First-principles data

When Hf₂₉TiO₃₂N₁₈ (space group Cm) is calculated with r2SCAN, the compression modulus is 198 GPa.
When W2SiSe6 (space group Aem2) is calculated with r2SCAN, the compression modulus is 20 GPa.
When NaBe₂AlO₄ (sodium beryllium aluminum oxide) (space group R3̄m) is calculated with r2SCAN, the compression modulus is 178 GPa.
We ran r2SCAN on SrLaAlO₄ (strontium lanthanum aluminum oxide) (space group Cmcm) and found that its compression modulus is 159 GPa.
We ran r2SCAN on KHfO₃ (potassium hafnium oxide) (space group Pm3̄m) and found that its compression modulus is 147 GPa.
We ran r2SCAN on Mn4GeSi (space group P4mm) and found that its compression modulus is 112 GPa.
We ran r2SCAN on W2Pt5Cu2 (space group I4/mmm) and found that its compression modulus is 255 GPa.
When W₂NiPt₃ intermetallic (space group Pmmn) is calculated with r2SCAN, the compression modulus is 303 GPa.
We ran r2SCAN on ScNiPt₆ intermetallic (space group Fm3̄m) and found that its compression modulus is 229 GPa.
We ran r2SCAN on Hf₅As₄ (hafnium arsenide) (space group I4/m) and found that its compression modulus is 99 GPa.
We ran PBEsol on Sn2BiTe (space group R-3m) and found that its compression modulus is 51 GPa.
When TaSiAs (space group P4/nmm) is calculated with LDA, the compression modulus is 181 GPa.
We ran r2SCAN on Ti₂NbC₂ (titanium niobium carbide) (space group C2/c) and found that its compression modulus is 194 GPa.
When Hf₃SnC₂Sb (space group R3m) is calculated with r2SCAN, the compression modulus is 58 GPa.
When TaV₃Te₂ (tantalum vanadium telluride) (space group C2/m) is calculated with PBEsol, the compression modulus is 120 GPa.
We ran LDA on TiNb₂S₆ (titanium niobium sulfide) (space group P3̄m1) and found that its compression modulus is 60 GPa.
When MoBO3 (space group R-3c) is calculated with r2SCAN, the compression modulus is 197 GPa.
We ran r2SCAN on Zr₅AgIn₂ intermetallic (space group I4/mcm) and found that its compression modulus is 104 GPa.
We ran PBEsol on CsPd₂As₂ (cesium palladium arsenide) (space group C2/m) and found that its compression modulus is 36 GPa.
We ran r2SCAN on Os2Ga5Si (space group Pnnm) and found that its compression modulus is 138 GPa.
We ran r2SCAN on NbSb (space group P63/mmc) and found that its compression modulus is 129 GPa.
When Li₆WO₆ (lithium tungsten oxide) (space group R3̄) is calculated with PBEsol, the compression modulus is 70 GPa.
We ran r2SCAN+rVV10 on ZnGa₂Se₄ (zinc gallium selenide) (space group C2) and found that its compression modulus is 47 GPa. Experiment gives ZnGa2Se4 (defect stannite, I-42m) a bulk modulus of 47 GPa (powder, 300 K, high-pressure X-ray diffraction).
When K2SnCl3F (space group Cc) is calculated with r2SCAN, the compression modulus is 18 GPa.
When VW (space group Pm-3m) is calculated with PBEsol, the compression modulus is 264 GPa.
We ran r2SCAN on Mg₂NiRhAs₂ (magnesium nickel rhodium arsenide) (space group Pmn2₁) and found that its compression modulus is 116 GPa.
When Bi3SbS6 (space group Pmc21) is calculated with r2SCAN+rVV10, the compression modulus is 34 GPa.
We ran r2SCAN+rVV10 on In₄Se₃S (space group P6₃mc) and found that its compression modulus is 29 GPa.
We ran r2SCAN on Rb₂GdScO₄ (rubidium gadolinium scandium oxide) (space group Pc) and found that its compression modulus is 44 GPa.
We ran r2SCAN on V₅B₁₂ (vanadium boride) (space group C2/m) and found that its compression modulus is 285 GPa.
We ran r2SCAN on Li₂CaZr₂N₄ (lithium calcium zirconium nitride) (space group R3̄m) and found that its compression modulus is 157 GPa.
We ran r2SCAN on CaMg₁₅Ge₁₆AsN₃₁ (space group P1) and found that its compression modulus is 153 GPa.